DFT results

[HSE06] Cu2CdSnTeS3 in Cm, No. 8 (remark: doubtful: it includes the strain energy of another functional's geometry): alloy formation enthalpy from the I-42m parent compounds Cu2CdSnTe4 and Cu2CdSnS4 = 29.07 meV atom⁻¹
[r2SCAN] intermetallic AuCu4Al5 in Cm, No. 8: volume per atom = 14 Å^3/atom
[PBE] SiO2 in P6322, neutral O vacancy (site 1 of 2), 36-atom cell: mean outward relaxation of the nearest neighbours around the defect = -0.316 Å, max. displacement of host atoms = 0.636 Å
[PBE] hafnium sulfide HfS2, neutral V_S defect in a sheet, 36-atom supercell: height difference Δz between the highest and lowest atoms = 3.116 Å, mean outward relaxation of the nearest neighbours around the defect = 0.395 Å, max. displacement of host atoms = 0.395 Å
[PBEsol] chalcopyrite AgGaS2(110) surface in I-42d, No. 122, t_film = 8.0 Å: ionisation energy = 6.0 eV
[r2SCAN] indium aluminum antimonide InAl2Sb3 in I-4m2, No. 119, (100) slab, t_film = 4.4 Å: surface energy = 0.5 J/m²
[PBE] magnesium lithium phosphide MgLiP in P-62m, No. 189, (10-10) slab, t_film = 17.0 Å: electron affinity = 3.4 eV
[LDA] intermetallic TiTaCo3Al3 in P-4m2, No. 115, neutral Ti_Ta defect, 32-atom supercell: density of states N(E) averaged over approximately EF ± 0.4 eV = 1.037 states/eV per atom, maximum local spin moment = 0.008 μB
[LDA] lithium gallium aluminum oxide Li3Ga2AlO6 in C2/m, No. 12: bulk modulus B0 = 150 GPa
[PBE+D3(BJ)] In3Ga2As5 in Cm, (010) surface, 6.4 Å film: electron affinity = 4.3 eV
[PBEsol] cadmium tin antimonide CdSnSb2 in R3m, No. 160, (11-20) slab, t_film = 9.3 Å: electron affinity = 4.5 eV
[HSE06@PBE] indium gallium arsenide InGa2As3 in Cmc21, No. 36, (010) slab, t_film = 7.1 Å: theoretical lowest direct band-gap energy E_dir = 1.691 eV
[PBE0@PBE] Al4InGaSe6, sheet: theoretical energy gap = 3.4 eV
[PBEsol] intermetallic WCu5 in P6322, No. 182: density of states N(E) averaged over approximately EF ± 0.4 eV = 0.654 states/eV per atom
[PET-OMat-S (machine-learned potential)] ordered Ta0.5Nb0.5Ru in P2/m, No. 10: volume per atom = 16 Å^3/atom
[r2SCAN+D3(BJ)] InGaSSe in P-6m2: a = 3.809 Å, length of lattice vector c = 16.25 Å
[r2SCAN] calcium copper oxide CaCu2O2 in I41/amd, No. 141: hole effective mass (harmonic mean over directions) = 0.620 mₑ
[PET-OMAD-S+D3(BJ) (machine-learned potential)] Ga6TeS2Se3 in P321: isotropic shear modulus μ (Hill approximation) = 21.78 GPa, Young's modulus (Voigt–Reuss–Hill average) = 54.39 GPa, highest Γ-point phonon frequency of the simulation cell = 336.6 cm^-1, alloy formation enthalpy from the P-6m2 parent compounds Ga2TeSe and Ga2SSe = -4.218 meV atom⁻¹
[PBE] BSb in F-43m, Be substituting for B, 1 in 16: substitution energy E_sub = -0.2 eV
[PBEsol] HfCoNiSi2 in I-4m2, (100) surface, 3.7 Å film (remark: doubtful: the cells may differ in a second way, such as a distortion that only some of them made, so their differences needn't come from the stated change): density of states N(E) averaged over approximately EF ± 0.2 eV = 0.568 states/eV per atom
[HSE06] zinc-blende BP in F-43m, (110) surface, 9.6 Å film: theoretical lowest direct band-gap energy E_dir = 2.378 eV; vs experiment: BP (F-43m): smallest direct gap 4.25 eV (film, photo- and electroreflectance)
[PBEsol] Ta3SbO8F4 in Fmmm: average nearest-neighbor distance around Sb (CN = 6) = 1.961 Å
[SevenNet-l3i5 (machine-learned potential)] ordered AlP0.4As0.6 in Cm, No. 8, neutral V_Al defect (site 2 of 5), 30-atom cell, chemical potentials of the pure elements: ΔEf = 2.7 eV
[SevenNet-l3i5 (machine-learned potential)] intermetallic MgAg in R-3m, No. 166, neutral V_Mg defect, Ag-rich environment, 32 atoms per supercell: ΔEf = 0.6 eV